[MACE-MPA-0 (machine-learned potential)] YPdZnSi2 in #119 (remark: without LO-TO splitting): highest-frequency Γ mode without LO–TO splitting = 449 cm-1
[DFT-PBEsol] Ru3Rh2Ag in #156: DOS near EF (about ±0.2 eV) = 1.071 states/eV per atom, arithmetic mean of the Voigt and Reuss shear moduli = 134.8 GPa, modulus of elasticity (Hill average) = 346.1 GPa, c11 = 524.4 GPa, c12 = 182.9 GPa, c13 = 132.9 GPa
[DFT (LDA)] TaRh in #123, on the lattice of TaPt: DOS near EF (about ±0.2 eV) = 0.824 states/eV per atom, average band velocity magnitude at EF = 6.289 10⁵ m/s
[DFT-PBEsol] MgAlInS4 in #16: E_form = -1.00 eV atom⁻¹
[TM] ScAl5N6 in P3m1: calculated energy gap = 2.92 eV
[RPA@r2SCAN] KSeAsS in Cc (remark: doubtful: it includes the strain energy of another functional's geometry): E_form = -0.78 eV atom⁻¹
[Stillinger-Weber (force field)] 4H-ZnS in P63mc, +1% uniaxial strain along [0001]: mean atomic volume = 19.8 Å3/atom; vs expt.: unstrained ZnS (4-layer polytype, P63mc): volume = 19.81 Å³/atom (diffraction)
[DFT-r2SCAN] Mg2HgZnSe4 in #25: E_form = -0.99 eV atom⁻¹
[DFT-r2SCAN] chalcopyrite BeSiAs2 in #122 (remark: without LO-TO splitting): highest-frequency Γ mode without LO–TO splitting = 555 cm-1
[WC] Ba2Al3InSe4Te4 in #6 (remark: doubtful: it includes the strain energy of another functional's geometry): energy relative to the composition-weighted average of BaAl2Se2Te2 and BaIn2Se2Te2 in their Cccm forms = 4.657 meV atom⁻¹
[DFT-PBEsol] ScRh2PtB in P4/mmm: lowest zone-centre optic mode frequency (negative when imaginary) = 88.66 cm-1
[r2SCAN+rVV10+SOC] Au3Cu in #25: DOS near EF (about ±0.2 eV) = 0.314 states/eV per atom, average band velocity magnitude at EF = 10.53 10⁵ m/s
[DFT-PBEsol] Zn5S4Se in I-4: hole effective mass (harmonic mean over directions) = 0.330 m_0, arithmetic mean of the Voigt and Reuss shear moduli = 33.45 GPa, modulus of elasticity (Hill average) = 87.50 GPa, c11 = 112.6 GPa, c12 = 52.87 GPa
[DFT-HSE06] InAl3P2SbAs in Amm2: calculated energy gap = 0.65 eV
[vdW-DF3-opt1] Sr3CaN2Br2 in #166: calculated energy gap = 1.22 eV
[r2SCAN+rVV10] CrGa2S4 in P-3m1, +0.75% biaxial strain in the (0001) plane: mean atomic volume = 20.4 Å3/atom